Task: estimate the DFT (PBE) result for barium magnesium arsenide (BaMg2As2) (I4/mmm).
Answer: mass density 4.27 g cm⁻³, decomposition energy ΔEd (compound minus competing phases) 34 meV/atom and cohesive energy (E_coh) 3.09 eV per atom

Task: estimate the r2SCAN meta-GGA result for manganese iron scandium oxide (MnFeScO4) (P4122).
Answer: E_f -2.53 eV per atom

Q: What does G0W0 from r2SCAN, before the exciton give for CaO2 (Pa-3)?
A: The calculated G0W0 band gap without excitonic effects is 7.03 eV.

Task: estimate the r2SCAN meta-GGA result for LiZnBO3 (P-1).
Answer: mass density 3.67 g cm⁻³, decomposition energy ΔEd (compound minus competing phases) -3 meV/atom and cohesive energy (E_coh) 5.22 eV per atom

Q: What does HSEsol give for KAcSiS4 (P21/m)?
A: The net magnetic moment μ is 0.00 μB per atom.

Task: estimate the r2SCAN meta-GGA result for tantalum nickel germanide (TaNiGe) (Pnma).
Answer: mass density 12.37 g cm⁻³, decomposition energy ΔEd (compound minus competing phases) -77 meV/atom, cohesive energy (E_coh) 5.95 eV per atom and electronic density of states at the Fermi level N(EF) 0.45 per eV per atom

Q: What does r2SCAN+rVV10 give for U2AsP (C2/c)?
A: The largest atom-resolved magnetic moment is 2.22 μB, the saturation magnetization is 0.00 T, the unsigned degree of spin polarisation at EF is 0.0 % and the energy advantage of parallel spin alignment over the best alternative arrangement is -4 meV per magnetic atom.

Task: estimate the r2SCAN meta-GGA result for Pt3CuB (P-62m).
Answer: mass density 16.10 g cm⁻³, decomposition energy ΔEd (compound minus competing phases) 43 meV/atom, cohesive energy (E_coh) 5.63 eV per atom and electronic density of states at the Fermi level N(EF) 0.38 per eV per atom

Task: estimate the r2SCAN+rVV10 result for Tl2BaSnS4 (Cc).
Answer: E_f -1.01 eV per atom

Task: estimate the a Pourbaix diagram (r2SCAN+rVV10, with tabulated energies of ions and oxides) result for ilmenite-type NaBiO3 (pH: 7).
Answer: Pourbaix decomposition energy at pH 7 and 1.23 V 0.20 eV per atom, proportion of atoms other than O and H forming aqueous or gaseous species at 1.23 V and pH 7 50 % and Pilling–Bedworth ratio for the O-containing solids formed at pH 7 and 1.23 V 0.6

Q: What does r2SCAN+rVV10 give for Cs2AuInBr6 (Fm-3m)?
A: The volume is 32.8 Å³ per atom.

Q: What does r2SCAN meta-GGA give for strontium europium fluoride (SrEu2F6) (Immm) (remark: the magnetic order is undecided)?
A: The largest atom-resolved magnetic moment is 6.78 μB, the saturation magnetization is 1.11 T and the energy advantage of parallel spin alignment over the best alternative arrangement is 0.0 meV per magnetic atom.

Task: estimate the r2SCAN meta-GGA result for Cr3Ni3SiP2 (P-62m).
Answer: E_f -0.55 eV per atom

Q: What does DFT (PBE) give for K2SiP2 (Ibam)?
A: The calculated electronic band gap is 1.20 eV.

Task: estimate the r2SCAN+rVV10 result for mercury platinum iodide (HgPt2I6) (P-1) (no spin).
Answer: calculated electronic band gap 1.38 eV

Q: What does r2SCAN+rVV10 give for half-Heusler ErNiSb?
A: The volume is 20.3 Å³ per atom.
When it is measured, the volume is 20.55 Å³/atom (diffraction).

Q: What does r2SCAN meta-GGA give for Mn2Rh4PtAlB2 (Pmc21)?
A: The largest atom-resolved magnetic moment is 4.20 μB, the saturation magnetization is 0.00 T, the unsigned degree of spin polarisation at EF is 0.0 % and the energy advantage of parallel spin alignment over the best alternative arrangement is -11 meV per magnetic atom.

Task: estimate the r2SCAN+rVV10 result for NaBa2NCl2 (P63/mmc).
Answer: E_f -1.79 eV per atom

Task: estimate the r2SCAN meta-GGA result for Sr2MnAlO5 (Ima2).
Answer: volume 13.0 Å³ per atom

Q: What does DFT (PBE) give for BaHf(BO3)2 (R-3)?
A: The mass density is 5.37 g cm⁻³, the decomposition energy ΔEd (compound minus competing phases) is 1 meV/atom and the cohesive energy (E_coh) is 6.91 eV per atom.

Task: estimate the r2SCAN meta-GGA result for Na2Ba2(O2)3 (I213).
Answer: net magnetic moment μ 0.00 μB per atom

Q: What does r2SCANh give for Mg3ZnO4 (Cmmm)?
A: The calculated electronic band gap is 5.23 eV.

Q: What does r2SCAN meta-GGA give for cesium silver arsenide (Cs2AgAs) (Cmcm)?
A: The shear modulus is 7 GPa and the modulus of elasticity is 18 GPa.

Task: estimate the r2SCAN+U result for Fe2B2O5 (P-1).
Answer: mass density 3.88 g cm⁻³ and decomposition energy ΔEd (compound minus competing phases) 7 meV/atom